Computed values

Bi2Al4O9 (Pbam) (+2.25% shear strain between [001] and [010]) was studied in HSE06@PBE, where its calculated band gap equals 3.98 eV.
Within DFT-PBEsol, Pb$_2$CoZnS$_4$ (P4/mmm) is found to have a formation energy of -0.23 eV atom⁻¹.
NbMo$_2$CN$_2$ (P$\bar{6}$m2) (+1% biaxial strain in the (11-20) plane) was studied in DFT-PBEsol, where its density of electronic states g(E) within roughly 0.2 eV on either side of the Fermi level equals 0.301 states/eV per atom, its E$_{strain}$ equals 5.072 meV/atom and its mean in-plane stress σ$_∥$ (positive = tensile) equals 8.014 GPa.
Experimentally, unstrained SiO2 (P41212) has a volume of 14.27 Å³/atom (296 K, diffraction). Within rigid-ion Morse (force field), alpha-cristobalite SiO$_2$ (P4$_1$2$_1$2) (+1.5% biaxial strain in the (001) plane) is found to have a volume of 13.8 Å^3/atom.
ottemannite Sn2S3 (Pnma) (+3% biaxial strain in the (010) plane, other dimensions held) was studied in rVV10 (remark: doubtful), where its electron effective mass m* equals 0.63 m0.
Ta2W3CN4 (Amm2) (+0.5% uniaxial strain along [001]) was studied in DFT-PBEsol, where its density of electronic states g(E) within roughly 0.2 eV on either side of the Fermi level equals 0.328 states/eV per atom, its E$_{strain}$ equals 0.480 meV/atom and its uniaxial stress (tension positive) equals 2.997 GPa.
Cs$_2$Mn$_3$GeP$_4$ (C222) was studied in DFT-PBE, where its length of lattice vector a equals 5.610 Å, its length of lattice vector b equals 14.92 Å and its c lattice constant equals 5.605 Å.
In the lab, unstrained ZnO (P63mc) shows a highest zone-centre phonon of 551.7 cm⁻¹ (single crystal, 10 K, inelastic neutron scattering). Within r²SCAN+D3(BJ)-ATM, rock salt ZnO (Fm$\bar{3}$m) (+1% biaxial strain in the (001) plane, other dimensions held) (remark: without LO-TO splitting) is found to have a highest-frequency Γ mode without LO–TO splitting of 250 cm^-1.
Within SevenNet-0 (machine-learned potential), MgCd$_2$CoO$_4$ (P3m1) (remark: not the ground state; without LO-TO splitting) is found to have a highest-frequency Γ mode without LO–TO splitting of 528 cm^-1.
Ta$_3$Mg (Pm$\bar{3}$n) was studied in DFT-PBEsol, where its density of electronic states g(E) within roughly 0.2 eV on either side of the Fermi level equals 1.325 states/eV per atom.
Within r²SCAN+D3(BJ), Ga$_8$Se$_5$S$_3$ (P3m1) (+0.5% biaxial strain in the (0001) plane) is found to have a length of lattice vector a of 3.708 Å, a c lattice constant of 31.71 Å, a crystallographic density D$_x$ of 4.613 g/cm^3, a mean nearest-neighbour (NN) spacing of 2.409 Å, a minimum distance from Se to its nearest neighbors of 2.442 Å and a maximum first-shell Se–neighbour separation r$_{max}$ of 2.443 Å.
Within DFT-PBEsol, Pb$_2$ZrTiO$_6$ (Amm2) (+0.75% biaxial strain in the (001) plane) is found to have a maximum first-shell Pb–neighbour separation r$_{max}$ of 3.002 Å and a relative change in the (001) interplanar spacing of -1.034 %.